DFT results

Task: estimate the DFT-HSE06 result for BaCu2SiS4 [P3_121, no. 152].
Answer: atomic volume 21.2 Å3/atom

Task: estimate the HSEsol result for Ag16In7SbB8S32 [I-4].
Answer: atomic volume 19.8 Å3/atom

Task: estimate the DFT-r2SCAN result for monoclinic CuF2.
Answer: atomic volume 11.5 Å3/atom
Experiment gives CuF2 (P21/c) a volume of 11.57 Å³/atom (diffraction).

Task: estimate the DFT-PBEsol result for CeCu4Al [Cmmm, no. 65].
Answer: atomic volume 15.2 Å3/atom

Task: estimate the r2SCAN+rVV10 result for YCuTe2 [C2/m, no. 12].
Answer: atomic volume 27.3 Å3/atom

Task: estimate the DFT-r2SCAN result for La2IrCu3 [R-3m, no. 166].
Answer: atomic volume 18.2 Å3/atom

Q: What does r2SCAN+rVV10 give for CaZn4O5 [P3m1, no. 156]?
A: The atomic volume is 12.7 Å3/atom.

Q: What does DFT-r2SCAN give for Cu2MgSnS4 [I-4]?
A: The atomic volume is 20.6 Å3/atom.

Task: estimate the PBE0 result for CaAl2O4 [P2_1/m, no. 11].
Answer: atomic volume 10.3 Å3/atom
In experiments on CaAl2O4 (P21/c), the volume is 12.73 Å³/atom (diffraction).

Task: estimate the r2SCANh result for Bi8ScIn7O24 [P1].
Answer: atomic volume 14.0 Å3/atom

Q: What does DFT-r2SCAN give for Lu2Zn17 [R-3m, no. 166]?
A: The atomic volume is 15.2 Å3/atom.
When it is measured, the volume is 15.85 Å³/atom (diffraction).

Task: estimate the r2SCAN+rVV10 result for HgCdOSe [Pca2_1, no. 29].
Answer: atomic volume 21.0 Å3/atom

Task: estimate the DFT-r2SCAN result for Sc23ReSe24S24 [P1].
Answer: atomic volume 21.4 Å3/atom

Q: What does DFT-r2SCAN give for Ba2MnRuO6 [R-3m]?
A: The atomic volume is 13.4 Å3/atom.

Q: What does DFT-r2SCAN give for Pd6Te [R-3m, no. 166]?
A: The atomic volume is 15.9 Å3/atom.

Task: estimate the r2SCAN+rVV10 result for CuSbS3 [Pnma, no. 62].
Answer: atomic volume 22.3 Å3/atom